r²SCAN predicts that Sr2HgPb (Fm-3m) has a mass density of 7.28 g/cc, a formation energy ΔE_cp relative to the most competing phases of -64 meV/atom and a cohesion energy of 2.44 eV atom⁻¹.
r²SCAN predicts that NiPI7 (P63) has a net magnetic moment μ of 0.2 μ_B/atom.
GGA-PBE predicts that HfBe5 (P6/mmm) has an enthalpy of formation of -0.2 eV atom⁻¹.
DD-r2SCANH with spin-orbit coupling gives Au2IBr (Cmme) a computed band gap of 2.4 eV.
r²SCAN predicts that LiCuMoO4 (I-4) has a volume of 13 Å³ per atom.
r2SCAN+rVV10 predicts that CsK2CdI5 (I4/mcm) has a net magnetic moment μ of 0.0 μ_B/atom.
In experiments on LaOS (Cmce), the volume is 19.43 Å³/atom (diffraction). GGA-PBE predicts that LaOS (I4/mmm) has a volume of 21 Å³ per atom.
r²SCAN gives LiAgVO4 (I212121) a volume of 12 Å³ per atom.